Computed values

C3H7NO2 (space group P-1) (under 1 GPa) was studied in r2SCAN+D3(BJ), where its atomic volume equals 8.1 A^3/atom. In the lab, C3H7NO2 (P-1) at ambient pressure shows a volume of 9.91 Å³/atom (diffraction).
Cu3O12SrV4 (space group C2/m) was studied in PBE+U, where its highest spin magnetic moment among all atomic sites equals 1.070 Bohr magnetons.
Within MACE-MPA-0 (machine-learned potential), MgCo2Cd (space group P4/mmm) (remark: not the ground state) is found to have an atomic volume of 14.9 A^3/atom.
K2MgSe3SiTe (space group Cm) was studied in PET-OMat-S (machine-learned potential), where its arithmetic mean of the Voigt and Reuss shear moduli equals 10.06 GPa, its VRH-averaged elastic modulus E equals 25.62 GPa, its Poisson's ratio (Hill) equals 0.273, its longitudinal sound velocity v_l (polycrystalline) equals 3.050 km s⁻¹, its shear sound speed (polycrystalline) equals 1.704 km s⁻¹ and its Debye temperature from elastic wave velocities equals 182.5 K.
Within DFT (r2SCAN), Ta2Zn (space group Fmmm) (+1% uniaxial strain parallel to [010]) is found to have an atomic volume of 16.9 A^3/atom.
Within optB88-vdW, C48H26N20 (space group P-1) (under 3 GPa) (remark: doubtful: the gap is so narrow that the bands may be crossed or inverted) is found to have a theoretical band gap of 0.06 eV.
PbGeSeO6 (space group P312) was studied in DD-RSH-CAM, where its theoretical band gap equals 4.11 eV.
C4CrMo2W (space group Cm) was studied in TM, where its electronic DOS in a window of about ±0.4 eV centered on the Fermi energy equals 0.253 states/eV per atom.
tetragonal rutile O2Sn was studied in DFT-PBEsol, where its bulk modulus K equals 190 GPa. Experiment gives it a bulk modulus of 212.3 GPa (adiabatic).
Cu2Se3Si (space group Cm) (Cm-ordered, unlike-pair fraction 50%) was studied in hybrid DFT (HSE06) (remark: doubtful: it includes the strain energy of another functional's geometry), where its ΔE relative to the Imm2 configuration equals 112.5 meV/atom.
AsIn4N2Sb (space group P-4m2) (+1.5% uniaxial strain parallel to [100]) was studied in optB88-vdW, where its theoretical band gap equals 0.00 eV.
Within SevenNet-0 (machine-learned potential), NbCo6Ti5 (space group Cmmm) (at 2 GPa) is found to have an atomic volume of 13.3 A^3/atom.